Crystal & Symmetry & Case & Functional & Remark & Result & measured \\
\hline
Co$_4$GaMn$_2$Si & No. 166 & neutral Mn-on-Si antisite ($\mathrm{Mn_{Si}}$), 32-atom supercell, elemental reference states & r2SCAN & doubtful: it includes the strain energy of another functional's geometry & E$_{form}$ 1.7 eV & - \\
Mo$_3$N$_4$Ta & No. 12 & W dopant on a Mo site ($\mathrm{W_{Mo}}$) (site 1 of 2), x_W = 16.7% & PBEsol & - & length of lattice vector a 12.40 Å; b lattice parameter 2.859 Å; cell length c 4.920 Å; mean dopant–neighbour distance over the 6 closest atoms 2.173 Å; relative change in mean atomic volume 0.167 % & - \\
tetragonal YOF & P4/nmm & - & PET-OMat-S (machine-learned potential) & - & volume 14 Å³ per atom & YOF (R-3m): volume = 13.10 Å³/atom (diffraction) \\
Ge$_2$SbScSe$_5$ & No. 156 & two-dimensional crystal, 2-layer & HSE06 & doubtful: the step to a band edge, which was taken from another method's bands, may not hold here & work function φ 4.0 eV & - \\
GaP & - & (10$\bar{1}$0) slab, around 10 angstroms thick, outermost phosphorus swapped out for arsenic & PBE0@PBE & - & ionization energy 5.5 eV & - \\
6H-CdI2 & P-3m1 & - & PBE+D3(BJ) & - & length of lattice vector a 4.241 Å; cell length c 20.49 Å; crystal density 5.716 g/cm^3; mean nearest-neighbor separation 2.997 Å; average spacing between neighboring layers 6.830 Å & a = 4.24, c = 20.52 Å (P-3m1 polytype with c = 20.52 A); CdI2 (phase not stated): density = 5.7 g/cm³ (298 K) \\
ordered Sc$_{0.5}$Al$_{0.5}$N (110) & No. 123 & 4.3 Å thick film & SCAN & - & ionization energy 3.6 eV & - \\
AlBGa$_2$N$_4$ & No. 38 & - & PET-MAD-S 1.6+D3(BJ) (machine-learned potential) & doubtful: the cell is unstable against strain in DFT & bulk modulus K 224 GPa & - \\